{"formula": "SmNbO4 (samarium niobate)", "sg": "P2/c", "xc": "r2SCAN, quasi-harmonic to first order", "mean linear thermal expansion at 300 K by r2SCAN [10⁻⁶/K]": 7.2, "mean linear thermal expansion from 300 to 1000 K by r2SCAN [10⁻⁶/K]": 8.3, "mean Grüneisen parameter at 300 K by r2SCAN": 1.35, "thermal pressure coefficient at 300 K by r2SCAN [MPa/K]": 3.34}
{"formula": "LaSi (lanthanum monosilicide)", "sg": "Cmcm", "xc": "r2SCAN", "volume [Å³ per atom]": 25.9, "measured": "LaSi (Pnma): volume 25.16 Å³/atom (diffraction)"}
{"formula": "LaY2Ag3", "sg": "P-3m1", "xc": "r2SCAN", "volume [Å³ per atom]": 25.2}
{"formula": "LiNi2Sn2", "sg": "P-6m2", "xc": "PBEsol", "volume [Å³ per atom]": 15.0}
{"formula": "In3P2SI", "sg": "Pmn21", "xc": "r2SCAN+rVV10", "mean electron effective mass [electron masses]": 0.17}
{"formula": "Au2BrCl", "sg": "P42cm", "case": "temperature: 300, doping: 19", "xc": "scattering in proportion to the density of states in r2SCAN", "Seebeck coefficient with 10¹⁹ electrons per cm³ at 300 K, with scattering in proportion to the density of states [μV/K]": -252, "Seebeck coefficient with 10¹⁹ holes per cm³ at 300 K, with scattering in proportion to the density of states [μV/K]": 346}
{"formula": "zinc-blende GeSi", "sg": "F-43m", "xc": "r2SCAN, fully quasi-harmonic", "mean linear thermal expansion at 300 K in the full quasi-harmonic approximation by r2SCAN [10⁻⁶/K]": 4.6}
{"formula": "Li3YF6", "sg": "Pmn21", "xc": "r2SCAN", "formation energy [eV per atom]": -3.64}